Calculated properties

crystal; space group; case; functional; result; measured
TiMoN2; P-6; -; DFT (r2SCAN); "lattice constant a 5.077 Å; lattice constant c 5.665 Å"; -
Zn2Cd2Se3Te; P3m1; Al substituting for Cd (next to 3 Se and 1 Te), 25% Al; DFT (PBEsol); "lattice constant a 4.232 Å; lattice constant c 13.61 Å; mean distance from the doped site to its 4 nearest neighbours 2.555 Å; change in volume per atom -1.054 %"; -
SnSi2Ge3; P3m1; Sb substituting for Ge (site 1 of 3), 1 in 12; DFT (PBEsol); "lattice constant a 4.090 Å; lattice constant c 10.01 Å; mean distance from the doped site to its 4 nearest neighbours 2.644 Å; change in volume per atom 2.050 %"; -
TaNb3P4; No. 1; -; DFT (PBEsol); "lattice constant a 3.318 Å; lattice constant b 6.119 Å; lattice constant c 6.623 Å"; -
YSc2GaN4; No. 160; -; DFT (PBE); "lattice constant a 3.249 Å; lattice constant c 31.18 Å"; -
CsI3; Pnma; Se substituting for I (4-fold site), 1 in 24; DFT (PBEsol); "lattice constant a 10.64 Å; lattice constant b 6.818 Å; lattice constant c 10.25 Å; mean distance from the doped site to its 2 nearest neighbours 2.758 Å; change in volume per atom -0.025 %"; -
ferric oxide; No. 167; -; DFT (PBE); "lattice constant a 4.800 Å; lattice constant c 13.37 Å; density 5.963 g/cm³; mean distance to the nearest neighbour 1.906 Å; shortest distance between two atoms 1.906 Å"; a = 5.035, c = 13.758 Å (corundum (alpha), hexagonal setting, literature diffraction), density 5.26 g/cm³ (hematite, from specific gravity)
TiHfSe4; No. 164; As_Se (next to 3 Ti), As doping level: 25%; rev-vdW-DF2; "lattice constant a 3.630 Å; lattice constant c 11.85 Å; mean distance from the doped site to its 3 nearest neighbours 2.601 Å; change in volume per atom -2.468 %"; -
SiGeO4; No. 109; -; DFT (PBEsol); "lattice constant a 6.096 Å; lattice constant c 5.576 Å; density 5.280 g/cm³; mean distance to the nearest neighbour 1.791 Å; mean distance from Si to its 6 nearest neighbours 1.805 Å"; -
indium bismuthide; No. 129; -; DFT (PBEsol); "lattice constant a 4.897 Å; lattice constant c 4.871 Å; density 9.206 g/cm³; mean distance to the nearest neighbour 3.131 Å; shortest distance between two atoms 3.131 Å"; a = 5.005, c = 4.771 Å (diffraction)
ReSSe; No. 187; -; PBE+D3(BJ); "lattice constant a 3.161 Å; lattice constant c 12.38 Å; density 9.219 g/cm³; mean distance to the nearest neighbour 2.468 Å; mean distance from Re to its 6 nearest neighbours 2.468 Å"; -
PbGeCSi; No. 156; -; DFT (PBEsol); "lattice constant a 3.794 Å; lattice constant c 6.304 Å; density 6.761 g/cm³; mean distance to the nearest neighbour 2.120 Å; shortest distance between two atoms 1.889 Å"; -
MnGa4; No. 166; -; DFT (PBE); "lattice constant a 7.938 Å; lattice constant c 4.854 Å"; -
K2Se3; Cc; As substituting for Se (5-fold site), 1 in 18; DFT (PBEsol); "lattice constant a 7.514 Å; lattice constant b 10.43 Å; lattice constant c 7.500 Å; mean distance from the doped site to its 2 nearest neighbours 2.389 Å; change in volume per atom 0.703 %"; -
InGaNAs; R3m; -; DFT (PBE); "lattice constant a 3.810 Å; lattice constant c 18.75 Å; density 5.779 g/cm³; mean distance to the nearest neighbour 2.157 Å; shortest distance between two atoms 1.963 Å"; -
Ge3Si3N8; No. 174; C_N (next to 3 Si), substitution level 1/16; DFT (PBE); "lattice constant a 7.956 Å; lattice constant c 3.013 Å; mean distance from the doped site to its 3 nearest neighbours 1.834 Å; change in volume per atom 1.514 %"; -